When GaP (F-43m) is measured, the shear modulus is 55.3 GPa (isotropic average of measured elastic constants), the Young's modulus is 140 GPa, the C11 is 141.2 GPa (cubic ZnS structure), the C12 is 63 GPa (cubic, single crystal, 298 K) and the C44 is 70 GPa. PET-OMAD-S (machine-learned potential) predicts that zinc-blende GaP (space group F-43m) has a G_Hill of 44.99 GPa, a VRH-averaged elastic modulus E of 113.3 GPa, a single-crystal elastic constant C11 of 118.9 GPa, a single-crystal elastic constant C12 of 58.17 GPa, a single-crystal elastic constant C44 of 58.54 GPa and a frequency of the highest optical mode at Γ in the computed cell of 355.0 1/cm.
In the lab, AlSb (F-43m) at ambient pressure shows a bulk modulus of 59.4 GPa (300 K). DFT-PBEsol predicts that AlSb (space group F-43m) (at p = 0.5 GPa) has a bulk elastic modulus of 56 GPa.
HSE06+D3(BJ) predicts that InAl3As4 (space group P-43m) has a calculated smallest valence-to-conduction band gap at the same k-point of 2.189 eV.
TPSS gives CaSn2Sb2 (space group P-3m1) (same cell size and shape as CaZn2Sb2) a DOS within ~0.2 eV of E_F of 0.509 states/eV per atom.
PW91 gives GaAlP2 (space group P-4m2) (remark: doubtful) an electron effective mass of 0.35 mₑ.
PBEsol on HSE06 bands + SOC gives Sc2AlN3 (space group I4/mmm) (+3% uniaxial strain along [001]) an isotropically averaged electron mobility μ_e at 300 K of 466.0 cm² V⁻¹ s⁻¹, a longitudinal electron mobility (parallel to stress, 300 K) of 55.88 cm² V⁻¹ s⁻¹, a mean electron mobility transverse to the applied stress at 300 K of 671.0 cm² V⁻¹ s⁻¹, a μ_p at 300 K (isotropic average) of 275.2 cm² V⁻¹ s⁻¹, a μ_h along the stress axis at 300 K of 134.2 cm² V⁻¹ s⁻¹ and a μ_p (⊥ stress, avg., 300 K) of 345.8 cm² V⁻¹ s⁻¹.
DFT-PBEsol predicts that HfTaCN (space group P3m1) has a theoretical density of 14.29 g/cm^3, an average nearest-neighbour interatomic distance of 2.216 Å, a unit-cell edge length a of 3.096 Å, a c lattice constant of 5.394 Å and an average distance from the Ta site to its 6 nearest neighbors of 2.214 Å.
DFT-PBE predicts that anti-NiAs-type NbN ((0001)-plane biaxial strain: +2%) has a DOS within ~0.2 eV of E_F of 0.236 states/eV per atom, an average Fermi velocity of 4.591 10⁵ m/s, an E_strained − E_unstrained of 17.57 meV/atom and a mean in-plane stress σ_∥ (positive = tensile) of 13.05 GPa.
In the lab, SnO2 (P42/mnm) shows a bulk modulus of 205 GPa. DFT-PBEsol gives rutile SnO2 (space group P42/mnm) (initial symmetry Pnnm) a bulk elastic modulus of 191 GPa.
GFN1-xTB (tight binding) gives Pb4Te3Se (space group Pm-3m) a G_Hill of 47.80 GPa, a VRH-averaged elastic modulus E of 122.9 GPa, a ν_H of 0.285, a longitudinal sound speed in the polycrystalline material of 4.165 km s⁻¹, a shear sound speed (polycrystalline) of 2.282 km s⁻¹ and an elastic-constant Debye temperature T_D of 246.1 K.
DFT-PBEsol gives B4As3N (space group P-43m) a lattice thermal conductivity (κ_xx + κ_yy + κ_zz)/3 at 300 K of 107.7 W/(m·K) and a lattice thermal conductivity (κ_xx + κ_yy + κ_zz)/3 at 300 K with one isotope per element of 109.4 W/(m·K).
DFT-PBEsol predicts that tetragonal perovskite PbTiO3 (at p = 5 GPa) has a volume change of -5.208 %.
PET-OMat-S (machine-learned potential) gives rock-salt LiCl (space group Fm-3m) ((001)-plane biaxial strain: +3.6%) an E_strained − E_unstrained of 6.275 meV/atom and a mean in-plane stress σ_∥ (positive = tensile) of 1.492 GPa.
DFT-PBEsol gives TiVMoC2 (space group R3m) a unit-cell edge length a of 2.994 Å, a c lattice constant of 21.04 Å, a theoretical density of 6.671 g/cm^3 and an average nearest-neighbour interatomic distance of 2.073 Å.
DFT-PBEsol gives NaRhO2 (space group R-3m) a lowest zone-centre optic mode frequency (negative when imaginary) of -118.5 1/cm.
DFT-PBEsol predicts that Ti2Mo (space group P-3m1) has a basal-plane ρλ of 11.40 10⁻¹⁶ Ω m² and a product of resistivity and electron mean free path along the c direction of 5.027 10⁻¹⁶ Ω m².
DFT-r2SCAN gives NbMo (space group Pm-3m) (remark: doubtful) an average Fermi velocity of 8.579 10⁵ m/s.
DFT-PBEsol gives Bi2O2Se (space group I4/mmm) (+2.25% biaxial strain in the (001) plane) an E_strained − E_unstrained of 10.77 meV/atom and a mean in-plane stress σ_∥ (positive = tensile) of 4.221 GPa.
Measurements on ZrN (Fm-3m) find a plasma energy of 7.35 eV (film, 295 K, Drude-Lorentz fit to published optical spectra). DFT-r2SCAN predicts that rock-salt ZrN (+0.5% [110] uniaxial strain) has a DOS within ~0.2 eV of E_F of 0.325 states/eV per atom, an average Fermi velocity of 10.42 10⁵ m/s, an unscreened plasma energy averaged over polarisation directions of 8.878 eV, a bulk resistivity × MFP, directional mean of 6.710 10⁻¹⁶ Ω m², an E_strained − E_unstrained of 0.302 meV/atom and a uniaxial stress (+ tensile, − compressive) of 1.662 GPa.
MACE-MPA-0+D3(BJ) (machine-learned potential) predicts that ScYAl2N4 (space group P4mm) has a formation energy per atom of -1.48 eV/atom.
GFN1-xTB (tight binding) predicts that zinc-blende AlAs (space group F-43m) (+0.75% uniaxial strain along [111]) has an E_strained − E_unstrained of 0.349 meV/atom and a uniaxial stress (+ tensile, − compressive) of 0.713 GPa.
DFT-PBEsol predicts that LiNiBC (space group P4/nmm) (same cell size and shape as YNiBC) has a calculated E_g of 0.00 eV.
Experimentally, PbSe (Fm-3m) has a volume of 28.71 Å³/atom (diffraction). DFT-PBE gives rock-salt PbSe an average volume per atom of 30.0 Å³ per atom.
r²SCAN+D3(BJ)-ATM predicts that TaGaN2 (space group P3m1) has a calculated E_g of 0.00 eV.